Computed values

Within DFT-PBE, MnPtNi2 (C2/m, No. 12) is found to have a crystal density of 11.80 g cm⁻³, a nearest-neighbor distance averaged over all atoms of 2.588 Å, an a of 8.632 Å, a lattice parameter b of 2.711 Å, a lattice parameter c of 4.511 Å and an angle between the a and c axes of the conventional cell of 101.7 degrees.
InGa2AlSb4 (R3m) was studied in DFT-r2SCAN, where its calculated VBM–CBM gap equals 0.27 eV.
A 2D sheet of CuF2 (copper difluoride) was studied in DFT-PBEsol, where its valence band maximum below the vacuum level equals 7.53 eV.
When unstrained BAs (F-43m) is measured, the volume is 13.63 Å³/atom (diffraction). Within GFN1-xTB (tight binding), wurtzite BAs (P63mc) (-2.4% biaxial strain in the (0001) plane) is found to have an atomic volume of 12.5 Å^3/atom.
TlNbSi2 (P63mc, No. 186) was studied in DFT-PBE, where its formation energy equals 0.26 eV atom⁻¹.
W6Mo (R-3, No. 148) (biaxially strained by +1.5% in the (0001) plane) was studied in GFN1-xTB (tight binding), where its atomic volume equals 17.6 Å^3/atom.
SnGeS2 (Pmn21, No. 31) (P = 2 GPa) was studied in TPSS, where its calculated VBM–CBM gap equals 0.80 eV.
Measurements on PbWO4 (I41/a) find a formation enthalpy of -1121 kJ/mol, or -1.936 eV/atom (tetragonal). stolzite (lead tungsten oxide) was studied in DFT-PBE (remark: doubtful: it includes the strain energy of another functional's geometry), where its formation energy equals -1.91 eV atom⁻¹.
As measured, Co2MnGa (Fm-3m) has an ordered moment of 3 μB (L21, for Mn). Within DFT (LDA), Heusler Co2MnGa is found to have a C12 of 212.7 GPa, a C44 of 166.9 GPa, a maximum atom-resolved spin moment of 2.489 μ_B, a Poisson's ratio (Hill) of 0.321, an isotropic aggregate VP of 6.339 km s⁻¹ and a speed of sound (shear waves, polycrystal) of 3.257 km s⁻¹.
Experimentally, unstrained Si3N4 (P31c) has a volume of 10.49 Å³/atom (diffraction). α-Si3N4 (P31c) (+0.8% uniaxial strain along [11-20]) was studied in PET-MAD-S 1.6 (machine-learned potential), where its atomic volume equals 10.5 Å^3/atom.
La2CrCo2Ga5 (Ibam) was studied in DFT-PBE, where its a equals 10.21 Å, its lattice parameter b equals 12.78 Å and its lattice parameter c equals 5.719 Å.
In experiments on InP (F-43m), the band gap is 1.3 eV (p-type). cubic indium monophosphide (F-43m, No. 216) (+2% biaxial strain in (001), no Poisson relaxation) was studied in DFT (LDA), where its calculated VBM–CBM gap equals 0.23 eV.
Within DFT-PBEsol, Ge3Si11 (R3m, No. 160) ([0001] axis strained uniaxially by -1%) is found to have an average transverse strain of 0.185 %.
Within DFT-PBEsol, FeCo2Ni (P-6m2, No. 187) is found to have an a of 2.454 Å, a lattice parameter c of 8.086 Å, a crystal density of 9.154 g cm⁻³ and a nearest-neighbor distance averaged over all atoms of 2.450 Å.
In the lab, unstrained TiO2 (anatase, I41/amd) shows a hole mass of 0.8 m_e (298 K). rutile titanium(IV) oxide (biaxially strained by -1.5% in the (001) plane) was studied in GFN1-xTB (tight binding), where its directional harmonic mean hole mass ⟨1/mh*⟩⁻¹ equals 0.806 m_e, its E_strained − E_unstrained equals 3.339 meV/atom and its mean in-plane stress (negative in compression) equals -3.964 GPa.
Within DFT-r2SCAN, HfGeO4 (hafnium germanate) (Cmmm, No. 65) is found to have a directional harmonic mean hole mass ⟨1/mh*⟩⁻¹ of 1.683 m_e.